DFT results

[HSE06] VTaSe4 (space group P2/c): calculated energy gap = 0.00 eV
[LDA] NiSc (space group Pm-3m): calculated energy gap = 0.00 eV
[MS0] tristrontium aluminate (space group I4/mmm), -2.4% biaxial strain parallel to (100): calculated energy gap = 2.86 eV [expt.: unstrained Sr3Al2O6 (Pa-3): band gap 6.3 eV]
[HSE06] La5Ag4Sn (space group P4/mmm): calculated energy gap = 0.00 eV
[vdW-DF2] Zr3NiGe2Si2 (space group Pmm2): calculated energy gap = 0.00 eV
[HSE06] Mg3Hg2Se5 (space group I-4m2): calculated energy gap = 1.44 eV
[DD-PBE0] Cs3SO4H (space group P-43m), +2% uniaxial strain along [111], other dimensions held: calculated energy gap = 5.60 eV
[sX-LDA] Cs3K2AgSb2 (space group R-3m): calculated energy gap = 1.05 eV
[PBEsol] Sc2GeSe4 (space group P1), P1 order with 61% unlike pairs: calculated energy gap = 0.46 eV
[BEEF-vdW] Bi2Te3-type indium sesquitelluride (space group R-3m): calculated energy gap = 0.00 eV [expt.: In2Te3 (sphalerite, high-temperature, F-43m): band gap 1.0 eV (298 K, approximate)]
[HSE06] Ni2Se (space group Cmcm), ε_[001] = +2%, uniaxial: calculated energy gap = 0.00 eV
[SCAN+rVV10] vanadium(IV) oxide (space group Pbcn): calculated energy gap = 0.00 eV [expt.: VO2 (monoclinic M): band gap 0.7 eV (approximate, insulating low-temperature phase)]
[PBEsol] Mn2SeTe (space group Pmmn), +1% biaxial strain parallel to (001) (remark: not the ground state): calculated energy gap = 0.00 eV [expt.: Mn2SeTe (alloy, P63mc): band gap 2.7 eV (film, UV-visible optical transmission)]
[r2SCAN] TiIrCuIn (space group F-43m): calculated energy gap = 0.00 eV
[optB88-vdW] NbAu (space group P4/mmm), +2% (001) biaxial strain, out-of-plane dimension fixed: calculated energy gap = 0.00 eV
[HSE12] Cs2NaLi2Br5 (space group P1), ε_[100] = -3%, uniaxial: calculated energy gap = 5.87 eV